TaCuAl₂ [P4/mmm]
functional: DFT-PBEsol
remark: without LO-TO splitting
highest Γ-point phonon frequency: 373 1/cm

AsTe₂ [C2/m]
functional: rVV10
remark: without LO-TO splitting
highest Γ-point phonon frequency: 195 1/cm

dhcp Pd, -0.8% uniaxial strain parallel to [112̄0]
functional: HSE12s
remark: without LO-TO splitting
highest Γ-point phonon frequency: 217 1/cm

RuGe₂ [C2/m], -1% uniaxial strain parallel to [100]
functional: DFT-PBEsol
remark: without LO-TO splitting
highest Γ-point phonon frequency: 338 1/cm

SrTiSi₂O₇ [Cmcm], -0.75% uniaxial strain parallel to [001]
functional: DFT-PBEsol
remark: without LO-TO splitting
highest Γ-point phonon frequency: 1226 1/cm

SrSnV₂O₈ [P3̄m1]
functional: DFT (r2SCAN)
remark: without LO-TO splitting
highest Γ-point phonon frequency: 983 1/cm

Pb5SSe2Te2 [I4mm]
functional: MACE-MPA-0 (machine-learned potential)
remark: without LO-TO splitting
highest Γ-point phonon frequency: 219 1/cm

PbSiN₂ [I4̄2d]
functional: DFT-PBEsol
remark: without LO-TO splitting
highest Γ-point phonon frequency: 949 1/cm

Cs₂NaRhI₄Br₂ [C2/m]
functional: MACE-MPA-0+D3(BJ) (machine-learned potential)
remark: without LO-TO splitting
highest Γ-point phonon frequency: 219 1/cm

CsZnSbCl₆ [P312]
functional: DFT (r2SCAN)
remark: without LO-TO splitting
highest Γ-point phonon frequency: 258 1/cm

CdHgZn₂Te₄ [I4̄]
functional: PET-OMat-S (machine-learned potential)
remark: without LO-TO splitting
highest Γ-point phonon frequency: 167 1/cm

Ir₆SiGe [I4̄2m], +1.5% uniaxial strain parallel to [001]
functional: DFT (r2SCAN)
remark: without LO-TO splitting
highest Γ-point phonon frequency: 397 1/cm

hexagonal graphite (C)
functional: rVV10
remark: doubtful: the differences between the cells may be largely numerical noise or rounding; without LO-TO splitting
highest Γ-point phonon frequency: 1560 1/cm
measured: highest zone-centre phonon 1588 cm⁻¹ (hexagonal graphite, infrared spectroscopy)

β-SeO₂, biaxial ε∥ = +0.8%, (001) plane
functional: HSE06+D3(BJ)
remark: without LO-TO splitting
highest Γ-point phonon frequency: 964 1/cm

SrHfO₃ [Cmcm]
functional: DFT-PBEsol
remark: without LO-TO splitting
highest Γ-point phonon frequency: 810 1/cm

NiB [Pnma]
functional: DFT (r2SCAN)
remark: without LO-TO splitting
highest Γ-point phonon frequency: 792 1/cm